CrSi2 (chromium disilicide) (Fddd, #70) by DFT-HSE06 => strong-absorption onset (α = 10 μm⁻¹) 1.433 eV, reflectivity at 589 nm 41.63 %, optical constant n at 589 nm 4.455, k at 589 nm 0.880, optical constant n at 193 nm 3.247, k at 193 nm 3.524; vs experiment: CrSi2 (P6222): refractive index = 1.214 (at 193.7 nm, polycrystalline film, synchrotron ellipsometry)
C10H2F2O2S2 (C2/c, #15) by vdW-DF3-opt2 => electron effective mass m* 4.56 m_e
Mg4LaGe3 (P4/mmm, #123) by PET-OMat-S (machine-learned potential) => E_f -0.42 eV per atom
BaMnSb2 (P4/nmm, #129) by PET-OMat-S (machine-learned potential) => lowest zone-centre optic mode frequency (negative when imaginary) -99.64 1/cm
HfTi2Fe3Co3Ga3 (Imm2) by DFT-PBEsol => E_f -0.50 eV per atom
TlScF6 (R-3, #148) by DFT-PBEsol => E_f -2.86 eV per atom
CdSnZn2Te4 (I-4, #82) by AM05 => electron effective mass m* 0.26 m_e
USb2 (uranium diantimonide) (P4/nmm, #129) by HSE12 (remark: not the ground state) => maximum atom-resolved spin moment 2.045 μ_B; vs experiment: ordered moment = 1.88 μB (for U)
Ti8MnWCo2 (C2/m, #12), +4.5% shear strain between [100] and [010] by SevenNet-l3i5 (machine-learned potential) => E_strained − E_unstrained 4.110 meV per atom, τ 1.966 GPa
InMnVF6 (P312), -2.4% uniaxial strain along [11-20] by DFT-PBEsol => net magnetic moment μ 0.78 μB/atom
LaAu4Al3 (P4/mmm, #123) by PET-OMAD-S (machine-learned potential) => lowest zone-centre optic mode frequency (negative when imaginary) 37.54 1/cm
BSe (boron monoselenide) (R3m, #160) by DFT (LDA) => B0 52 GPa
Ba4Pd (Fdd2, #43) by DFT-r2SCAN => V/N 54.3 Å³ per atom
WIr2Co (Amm2, #38) by WC => mean density of states in a window of roughly ±0.2 eV centred on EF 0.691 states/eV per atom, spin polarization near EF 5.19 %, maximum atom-resolved spin moment 0.608 μ_B
CuCl2 (copper(II) chloride) (C2/m, #12), on the lattice of CuBr2 by rev-vdW-DF2 => net magnetic moment μ 0.32 μB/atom
Co5Al (P-62m, #189), at 8 GPa by DFT-PBEsol => volume change -3.369 %
Mg2Sc2Mn (I4/mmm, #139) by PET-OMat-S (machine-learned potential) => Hill shear modulus 26.88 GPa, E_VRH 67.90 GPa, elastic tensor component C11 96.45 GPa, elastic tensor component C12 35.80 GPa, elastic tensor component C13 36.74 GPa, elastic tensor component C33 47.30 GPa
KAuCdS2 (P2/c, #13), +1% uniaxial strain along [100] by DFT-PBEsol => orientationally averaged effective hole mass (harmonic average) 0.897 m_e, E_strained − E_unstrained 0.136 meV per atom, σ_uniaxial (tensile > 0) 0.231 GPa
RbAlAsH (P63mc, #186) by DFT-HSE06 => calculated band-gap energy 2.80 eV
CaAt2 (P-3m1), +1% biaxial strain in the (0001) plane by rev-vdW-DF2 => electron effective mass m* 0.19 m_e
Mg2ZnO3 (I4/mmm, #139), -1% biaxial strain in the (100) plane by DFT (LDA) => electron effective mass m* 0.30 m_e
Cs2NaCoC6N6 (Fm-3m, #225), +3.6% biaxial strain in the (001) plane, other dimensions held by DFT-HSE06 (remark: doubtful) => electron effective mass m* 5.93 m_e
ordered Ba0.25Ca0.75Se (Cmmm, #65), on the lattice of BaCa3S4 by DFT-PBEsol => B0 77 GPa
NpCuPO (P4/nmm, #129), +2.4% uniaxial strain along [001], other dimensions held by DFT-HSE06 => net magnetic moment μ 0.75 μB/atom